First-principles data

compound	symmetry	case	functional	volume [Å³/atom]	lab value
W2S2SeTe	P3m1, #156	(0001) in-plane biaxial strain of -3%	r2SCAN+D3(BJ)	19	-
Ti4PtNiAl6	Imm2	-0.5% biaxial strain in the (001) plane	r2SCAN+rVV10	15	-
Al3AgPr	I4mm, #107	(100) in-plane biaxial strain of +1.5%	r2SCAN	21	-
Ga3Se2S	P3m1, #156	(0001) in-plane biaxial strain of +1.5%	PET-OMAD-S+D3(BJ) (machine-learned potential)	22	-
Pt2Nb	Fd-3m, #227	-	r2SCAN	17	Pt2Nb (Immm): volume 15.60 Å³/atom (diffraction)
SnY3Mg2	P-3m1, #164	-	WC	26	-
La4Zn3	R-3	-	HSE06	28	-
Ga4Mn8TiTa3	Pm-3m, #221	-	PBEsol	13	-